{"formula": "BaMg4Pb2Si", "sg": "P4/mmm", "xc": "r²SCAN", "remark": "without LO-TO splitting", "top optical phonon [cm-1]": 272}
{"formula": "Sc3CoIn2", "sg": "P4/mmm", "case": "(110) in-plane biaxial strain of +2.4%", "xc": "PET-OMat-S (machine-learned potential)", "remark": "without LO-TO splitting", "top optical phonon [cm-1]": 259}
{"formula": "HgTl2PbBr4", "sg": "C2/m", "case": "(010) in-plane biaxial strain of -0.75%", "xc": "PBEsol", "remark": "without LO-TO splitting", "top optical phonon [cm-1]": 129}
{"formula": "Ta4CuAu2", "sg": "Cmmm", "xc": "HSE06", "remark": "without LO-TO splitting", "top optical phonon [cm-1]": 279}
{"formula": "ordered In0.375Ga0.625P0.25As0.75", "sg": "R3m", "case": "(0001) in-plane biaxial strain of +1.6%", "xc": "r²SCAN", "remark": "without LO-TO splitting", "top optical phonon [cm-1]": 359}
{"formula": "GaAl2As2Sb", "sg": "I-4m2", "xc": "LDA", "remark": "without LO-TO splitting", "top optical phonon [cm-1]": 371}
{"formula": "K6Hg3O", "sg": "C2/m", "xc": "PBEsol", "remark": "without LO-TO splitting", "top optical phonon [cm-1]": 276}
{"formula": "CaHgCl2", "sg": "R-3m", "xc": "PET-MAD-S 1.6 (machine-learned potential)", "remark": "without LO-TO splitting", "top optical phonon [cm-1]": 277}
{"formula": "CdZnPb2Sb4", "sg": "I-4", "xc": "PBEsol", "remark": "without LO-TO splitting", "top optical phonon [cm-1]": 187}
{"formula": "TaNi6Cu", "sg": "P-6m2", "xc": "PBEsol", "remark": "without LO-TO splitting", "top optical phonon [cm-1]": 287}
{"formula": "CaAuAgGe2", "sg": "I-4m2", "case": "on the lattice of CaAuCuGe2", "xc": "r²SCAN", "remark": "without LO-TO splitting", "top optical phonon [cm-1]": 302}
{"formula": "HfSn2S4Se2", "sg": "P-3m1", "xc": "PET-OMat-S+D3(BJ) (machine-learned potential)", "remark": "without LO-TO splitting", "top optical phonon [cm-1]": 334}
{"formula": "ordered In0.25Ga0.5Al0.25P", "sg": "P-42m", "xc": "PBEsol", "remark": "without LO-TO splitting", "top optical phonon [cm-1]": 421}
{"formula": "YPdGa2", "sg": "R-3m", "xc": "MACE-MPA-0 (machine-learned potential)", "remark": "without LO-TO splitting", "top optical phonon [cm-1]": 196}
{"formula": "ZrCoNiZn", "sg": "F-43m", "case": "uniaxially strained by -0.5% along [111]", "xc": "PET-OMat-S (machine-learned potential)", "remark": "without LO-TO splitting", "top optical phonon [cm-1]": 224}
{"formula": "ordered Ge0.5Si2.5N4", "sg": "F-43m", "case": "pressure: 6 GPa", "xc": "r²SCAN", "remark": "without LO-TO splitting", "top optical phonon [cm-1]": 1015}
{"formula": "Cu2CdGeSe2Te2", "sg": "C2", "xc": "SevenNet-l3i5 (machine-learned potential)", "remark": "without LO-TO splitting", "top optical phonon [cm-1]": 232}
{"formula": "NbNiGe", "sg": "F-43m", "xc": "PBEsol", "remark": "without LO-TO splitting", "top optical phonon [cm-1]": 250}
{"formula": "Cd2TiSe2S2", "sg": "Fmm2", "xc": "PBEsol", "remark": "without LO-TO splitting", "top optical phonon [cm-1]": 417}
{"formula": "Mg6Al2N", "sg": "Fm-3m", "xc": "HSE06", "remark": "without LO-TO splitting", "top optical phonon [cm-1]": 468}
{"formula": "FeB-type MnB", "case": "(100) in-plane biaxial strain of -2%", "xc": "r²SCAN", "remark": "without LO-TO splitting", "top optical phonon [cm-1]": 823}
{"formula": "Cd2Ge2BiAs3", "sg": "C2", "xc": "PBEsol", "remark": "without LO-TO splitting", "top optical phonon [cm-1]": 250}
{"formula": "TiO2(B)", "sg": "C2/m", "case": "+2.25% shear strain between [001] and [010]", "xc": "PBEsol", "remark": "without LO-TO splitting", "top optical phonon [cm-1]": 835, "experimental value": "TiO2 (C2/m): highest zone-centre phonon = 857 cm⁻¹ (nanostructure, Raman spectroscopy)"}
{"formula": "Y2ZrN2", "sg": "R-3m", "xc": "r2SCAN+D3(BJ)", "remark": "without LO-TO splitting", "top optical phonon [cm-1]": 471}
{"formula": "Fr2RhF5", "sg": "P4/mmm", "case": "(001) in-plane biaxial strain of -1%", "xc": "r²SCAN", "remark": "without LO-TO splitting", "top optical phonon [cm-1]": 512}
{"formula": "NbAl5", "sg": "Cm", "xc": "SevenNet-l3i5 (machine-learned potential)", "remark": "without LO-TO splitting", "top optical phonon [cm-1]": 337}
{"formula": "MgHfO3", "sg": "R3c", "xc": "r²SCAN", "remark": "without LO-TO splitting", "top optical phonon [cm-1]": 774}
{"formula": "Al6P3AsSb2", "sg": "P3m1", "xc": "r²SCAN", "remark": "without LO-TO splitting", "top optical phonon [cm-1]": 452}
{"formula": "PtNi2Pb", "sg": "I-4m2", "case": "cell parameters taken from PtNi2Ga", "xc": "r²SCAN", "remark": "without LO-TO splitting", "top optical phonon [cm-1]": 278}
{"formula": "Zr3N4", "sg": "C2/m", "xc": "r²SCAN", "remark": "without LO-TO splitting", "top optical phonon [cm-1]": 738}
{"formula": "CuAlTe2", "sg": "Pm", "case": "pressure: 0.5 GPa", "xc": "PET-OMAD-S+D3(BJ) (machine-learned potential)", "remark": "doubtful; without LO-TO splitting", "top optical phonon [cm-1]": 362}
{"formula": "ordered CdS0.75Te0.25", "sg": "P3m1", "xc": "PET-OMAD-S (machine-learned potential)", "remark": "without LO-TO splitting", "top optical phonon [cm-1]": 290}